Compound; Space group; Method; Remark; Mean atomic volume [Å3/atom]; observed
ordered Si0.5Ge0.5O2; P1; PBEsol; doubtful; 18; -
PtZrS2Se2; Pm; rev-vdW-DF2; -; 22; -
InAlO3; R3c; SevenNet-l3i5+D3(BJ) (machine-learned potential); -; 10; -
TiP; P63/mmc; PBEsol; -; 15; -
Li4C2PN3; Amm2; PET-OMat-S (machine-learned potential); -; 15; -
Zr3O; P6322; PBEsol; -; 17; Zr3O (R-3c): volume 17.83 Å³/atom (diffraction)
KRb2AsCl5F; I4mm; SevenNet-l3i5+D3(BJ) (machine-learned potential); -; 29; -
PdRb2C2; P-3m1; PBE; -; 27; volume 26.30 Å³/atom (diffraction)
CuSn4; Ccce; PET-MAD-S 1.6 (machine-learned potential); doubtful; 25; -
ZrN; P63/mmc; r2SCAN; -; 12; ZrN (Fm-3m): volume 11.99 Å³/atom (diffraction)
ordered Ta0.25Nb0.75P; Pmm2; PBEsol; -; 16; -
Li3Sb; Immm; BLYP; -; 18; Li3Sb (Fm-3m): volume 17.64 Å³/atom (diffraction)